trigonal GaBP2 in P3m1 was studied in HSE06@PBE, where its theoretical band gap equals 1.02 eV.
Within PBE0, tetragonal ScYN2 in P-4m2 (fixed YGaN2 cell) is found to have a theoretical band gap of 3.61 eV.
trigonal ZnMgTe2 in P3m1 was studied in DFT-PBE, where its theoretical band gap equals 1.35 eV.
Within PBE0, cubic Hg4Se3S in P-43m is found to have a theoretical band gap of 0.00 eV.
rock-salt CaSe in Fm-3m (+2.25% uniaxial strain along [001]) was studied in GW (G0W0 from PBE), where its theoretical band gap equals 3.63 eV. Experimentally, unstrained CaSe (NaCl type, Fm-3m) has a band gap of 3.85 eV (single crystal, 2 K, indirect, X conduction band to Γ valence band).
hexagonal TaP in P-6m2 was studied in DFT-PBE, where its theoretical band gap equals 0.00 eV. Experiment gives TaP (I41md) a band gap of 0 eV (metallic, no gap).
Within GW (G0W0 from PBE), zinc-blende AlP (ε_biax = +1% in the (001) plane, all other strains zero) is found to have a theoretical band gap of 2.28 eV. In the lab, unstrained AlP (F-43m) shows a band gap of 2.45 eV (300 K).
KH in Fm-3m was studied in HSE06@PBE, where its theoretical band gap equals 4.51 eV.
Within DFT-PBE, orthorhombic BAl2As3 in Imm2 is found to have a theoretical band gap of 0.74 eV.
Within DFT-r2SCAN, Ti in Fm-3m (+0.8% biaxial strain in the (111) plane) is found to have a theoretical band gap of 0.00 eV. In experiments on unstrained Ti (hexagonal), the band gap is 0 eV (a metal, no gap).
rhombohedral AlGaN2 in R3m was studied in GW (G0W0 from PBEsol), where its theoretical band gap equals 4.11 eV.
Within HSE06@PBE, cubic LiF in Fm-3m (uniaxial [001] strain of +1.5%, laterally clamped) is found to have a theoretical band gap of 11.25 eV. When unstrained LiF (NaCl structure, Fm-3m) is measured, the band gap is 13.6 eV.
tetragonal B2AsBi in P-4m2 (fixed B2AsSb cell) was studied in HSE03, where its theoretical band gap equals 0.71 eV.
Within HSE03, GaAlBAs3 in P3m1 is found to have a theoretical band gap of 0.79 eV.
α-ThSi2-type LaSi2 (fixed SrSi2 cell) was studied in DFT-r2SCAN, where its theoretical band gap equals 0.00 eV. In experiments on unstrained LaSi2 (tetragonal, I41/amd), the band gap is 0 eV (a metal, no gap).
Within SCAN, Heusler YCu2In in Fm-3m is found to have a theoretical band gap of 0.00 eV.
tetragonal rutile SnO2 was studied in GW (G0W0 from PBE), where its theoretical band gap equals 2.29 eV. In the lab, SnO2 (P42/mnm) shows a band gap of 3.8 eV (rutile, powder, UV-vis-NIR diffuse reflectance).
B1 BaO was studied in HSE06@PBE, where its theoretical band gap equals 3.27 eV. In the lab, BaO (Fm-3m) shows a band gap of 3.98 eV (NaCl structure, 2 K, direct, at X).
KTaO3 in Pm-3m was studied in DFT-PBE, where its theoretical band gap equals 2.11 eV. Measurements on it find a band gap of 3.4 eV.
hexagonal SnKP in P6_3mc was studied in rSCAN, where its theoretical band gap equals 1.22 eV.
orthorhombic SiC in Cmmm was studied in PBE+D3, where its theoretical band gap equals 0.00 eV. Measurements on SiC (3C) find a band gap of 2.3 eV (indirect; same value listed for 0 K and room temperature).
Within DFT-r2SCAN, rock-salt TaC (-0.5% (001) biaxial strain) is found to have a theoretical band gap of 0.00 eV.
Within GW (G0W0 from PBE), antifluorite Li2S (under 15 GPa pressure) is found to have a theoretical band gap of 4.70 eV.
GaAu in P4/nmm was studied in DFT-r2SCAN, where its theoretical band gap equals 0.00 eV. In experiments on GaAu (B31, Pnma), the band gap is 0 eV (a metal, no gap).
halite (NaCl) (fixed AgCl cell) was studied in DFT-PBE, where its theoretical band gap equals 5.13 eV. Measurements on unstrained NaCl (NaCl structure, Fm-3m) find a band gap of 8.6 eV.
ferroelectric NaNO2 was studied in PBE+D3, where its theoretical band gap equals 2.41 eV. Experimentally, it has an optical gap of 3.14 eV (293 K).
Within DFT-PBEsol, cubic AlSb in F-43m (+3% (110) biaxial strain) is found to have a theoretical band gap of 0.74 eV. Measurements on unstrained AlSb (F-43m) find a band gap of 1.6 eV (300 K).
Within GW (G0W0 from PBE), hexagonal ZnMgO2 in P-6m2 (+1% (0001) biaxial strain) is found to have a theoretical band gap of 2.94 eV. In experiments on Mg0.5Zn0.5O (alloy), the band gap is 4.5 eV (film).
Within DFT-r2SCAN, alpha-Sn in Fd-3m (+0.5% biaxial strain in the (001) plane) is found to have a theoretical band gap of 0.00 eV. As measured, unstrained Sn (α (gray tin), Fd-3m) has a band gap of 0.0 eV (zero-gap).
orthorhombic SnSi3O8 in Immm was studied in SCAN, where its theoretical band gap equals 4.49 eV.
tetragonal Zr2VN3 in I4/mmm (fixed HfZr2N3 cell) was studied in DFT (LDA), where its theoretical band gap equals 0.00 eV.
gamma-TiAl in P4/mmm was studied in DFT-PBEsol, where its theoretical band gap equals 0.00 eV. As measured, TiAl (phase not stated) has a band gap of 0 eV (metallic, no gap).